DFT results

compound	space group	case	lab value	method	remark	result
AlB2-type B2Ta	P6/mmm	biaxially strained by +1.2% in the (10-10) plane	unstrained B2Ta (P6/mmm): volume = 8.98 Å³/atom (diffraction)	PET-MAD-S 1.6 (machine-learned potential)	-	mean atomic volume 9.3 A^3/atom
A-type Gd2O3	-	strained +1.12% in shear between [1-100] and [0001]	-	DFT-PBEsol	-	mean nearest-neighbour (NN) spacing 2.295 Å; shortest Gd–neighbor distance in the first coordination shell 2.227 Å; d_max from Gd to its first coordination shell 2.600 Å
In2Te3	I41md	-	In2Te3 (F-43m): smallest direct gap = 1.14 eV (298 K)	DFT-PBEsol	-	calculated Eg^dir 1.228 eV
LiHfIrSn	F-43m	-	-	AM05	-	ε(0) 25.8
Rb3At2IBr3Cl3	Cm	-	-	DFT-r2SCAN	doubtful: two programs disagree under PBEsol	unit-cell parameter a 17.60 Å
CoSiV	F-43m	biaxially strained by +0.8% in the (001) plane	unstrained CoSiV (Pnma): volume = 12.23 Å³/atom (293 K, diffraction)	PET-OMat-S (machine-learned potential)	-	mean atomic volume 13.4 A^3/atom
C2Cr2Sr	I4/mmm	-	-	PBEsol+DMFT	-	maximum dynamically screened moment of a d shell in the paramagnetic state 0.554 μB; largest instantaneous d-shell magnetic moment 1.958 μB; ratio of the quasiparticle effective mass to the band mass 1.486
Mo2NbSi6	C222	biaxially strained by -2% in the (001) plane	-	r2SCAN+rVV10	-	electronic density of states near the Fermi level (within about 0.2 eV) 0.280 states/eV per atom; ΔE vs. the undeformed cell 16.18 meV atom⁻¹; ⟨σ∥⟩ (tension positive) -9.944 GPa
NiTi2	I4/mmm	-	NiTi2 (Fd-3m): volume = 15.11 Å³/atom (diffraction)	EAM (force field)	-	mean atomic volume 15.4 A^3/atom
Br3Cl3GeRbSc	P1	-	-	DFT (LDA)	doubtful: it relaxed to a cell whose proportions differ from the given one's by over 8%	mean atomic volume 29.2 A^3/atom
SbCoF6	R-3	-	-	PBEsol+DMFT	-	calculated energy gap 0.00 eV
BeCl2	I-42d	-	-	DFT-HSE06	-	calculated Eg^dir 7.915 eV
FeTa5	P4/mmm	-	-	DFT-r2SCAN	-	electronic density of states near the Fermi level (within about 0.2 eV) 0.848 states/eV per atom; spin polarization P close to the Fermi level 4.73 %; maximum local spin moment 1.719 μB
CuGa4Ir	I422	-	-	DFT-PBEsol	-	ρ0 × λ (∥ c) 13.38 10⁻¹⁶ Ω m²
In4PAs3	P-4m2	-	-	revM06	-	calculated Eg^dir 1.828 eV
Cu3GaSc2	R-3m	-	-	DFT-r2SCAN	-	ΔHf -0.38 eV per atom
ZnNi2Ga	P4/mmm	-	-	DFT-HSE06	-	B0 162 GPa
ZrPtSe2Te2	P3m1	+1.5% uniaxial strain along [11-20], other dimensions held	-	TASK	-	electronic density of states near the Fermi level (within about 0.2 eV) 0.103 states/eV per atom
RbK4CuO2Te	P4/mmm	on the lattice of RbK4CuO2Se	-	DFT-HSE06	-	calculated Eg^dir 2.644 eV
Mo2S4Se2Ti	P-3m1	-	-	HISS	-	calculated energy gap 0.00 eV
AlAs2In3P2	Fmm2	-	-	DFT-HSE06	doubtful: it includes the strain energy of another functional's geometry	ΔHf -0.42 eV per atom
φ-AgIn2	I4/mcm	-	-	DFT (LDA)	-	electronic density of states near the Fermi level (within about 0.2 eV) 0.405 states/eV per atom
C2LiO2	C2/m	-	-	vdW-DF3-opt1	-	min. optical phonon freq. at Γ (imag. as negative) 88.87 1/cm
Ga2N3Sc	Imm2	-	-	mTASK	doubtful	hole effective mass mh* harmonically averaged over directions 1.940 m0
C49 Si2Ti	Cmcm	+3% strain applied along the [001] axis	-	DFT-PBEsol	-	electronic density of states near the Fermi level (within about 0.2 eV) 0.270 states/eV per atom; ΔE vs. the undeformed cell 10.15 meV atom⁻¹; longitudinal stress in uniaxial tension (+) or compression (−) 7.668 GPa
Mo4Ti	R-3m	-	-	DFT-r2SCAN	-	electronic density of states near the Fermi level (within about 0.2 eV) 0.492 states/eV per atom
A-type O3Y2	-	(0001) plane strained biaxially by +2.4%, remaining dimensions unchanged	unstrained O3Y2 (Ia-3): refractive index = 1.92 (at 589 nm)	HSE06+BSE	-	refractive index at 589 nm including excitonic effects 2.170
Hf3N4	Fd-3m	-	Hf3N4 (I-43d): volume = 10.75 Å³/atom (diffraction)	TM	-	mean atomic volume 13.1 A^3/atom
CaMg3O4	Cmmm	-	-	DFT-r2SCAN	-	mean atomic volume 10.5 A^3/atom
CsK2Nb3O9	P3m1	-	-	DFT (LDA)	-	electron effective mass m* 1.17 m0
Ir2Mg4Sc3Y	Amm2	-	-	PET-OMAD-S (machine-learned potential)	without LO-TO splitting	highest Γ-point phonon frequency 254 1/cm
BaLaO6RuSr	R3	-1.5% strain applied along the [11-20] axis	-	DFT-r2SCAN	not the ground state	maximum local spin moment 1.818 μB; ΔE vs. the undeformed cell 0.230 meV atom⁻¹; longitudinal stress in uniaxial tension (+) or compression (−) 0.091 GPa